* Ir3Te4Se4 (P-1, No. 2): DFT (PBEsol) length of lattice vector a 6.099 Å, unit-cell edge length b 6.147 Å, unit-cell parameter c 6.267 Å
* Bi2BrI2Cl3, atomically thin sheet: MS2 (remark: doubtful: it includes the strain energy of another functional's geometry) enthalpy of formation -0.82 eV/atom
* HfTiS2Se2, P(S) in a sheet, site fraction 1/12: MACE-MPA-0 (machine-learned potential) substitution energy 1.93 eV
* Ba3Ti2NbO9 (P-3m1, No. 164): SevenNet-l3i5 (machine-learned potential) isotropic aggregate VS 3.668 km s⁻¹, ΘD (elastic) 508.8 K
* CdZn3O4 (11-20) (P3m1, No. 156), slab thickness = 8.4 Å: RPBE+D3 EA 4.70 eV
* Pb2SSe (110) (P4/mmm, No. 123), slab thickness = 6.0 Å: DFT (PBEsol) calculated lowest direct bandgap 1.247 eV [expt.: bulk PbS0.5Se0.5 (alloy, Fm-3m): band gap 0.33 eV (300 K)]
* cubic strontium fluoride, Na(Sr), site fraction 1/8: DFT (r2SCAN) net magnetic moment of the simulation cell (spin only) 1 μ_B, maximum local spin moment 0.096 μ_B
* MgZn3S2Se2 (11-20) (P3m1, No. 156), slab thickness = 6.0 Å: PW91 E_vac − E_VBM 6.04 eV